Simulation summary

Within PET-OMAD-S (machine-learned potential), the (100) facet of RhSrZn [P4/nmm, #129] (4.5 Å film) is found to have a surface energy per unit area of 0.9 J/m².

The (11-20) surface of SrCaAu2Ga2 [P-3m1] (4.6 Å film) was studied in rev-vdW-DF2, where its calculated bandgap equals 0.0 eV.

Within r2SCAN, F-site O (O_F) in CuF6LiSr [P312, #149] (1 in 18) is found to have a net magnetic moment of the simulation cell (spin only) of 7 μ_B and a max. atomic spin moment ms of 1.238 μ_B.

Within r2SCAN, silver [Fm-3m, #225] is found to have a lattice constant a of 12.31 Å. Measurements on it find a = 4.086 Å (fcc).

Within PBEsol, AsFr2Sb2 [Fmmm, #69] is found to have a calculated bandgap of 0.3 eV.

Within LDA, ordered NiSe1.5S0.5 [C2/m, #12] is found to have a DOS near EF (about ±0.4 eV) of 0.497 states/eV per atom.

Ta-site Pd (Pd_Ta) in θ-tantalum nitride [P-6m2, #187] (5.56% Pd) was studied in PBEsol, where its DOS near EF (about ±0.4 eV) equals 0.147 states/eV per atom.

The (110) facet of CoInRhSc [F-43m, #216] (11.0 Å film) was studied in LDA, where its workfunction equals 4.5 eV.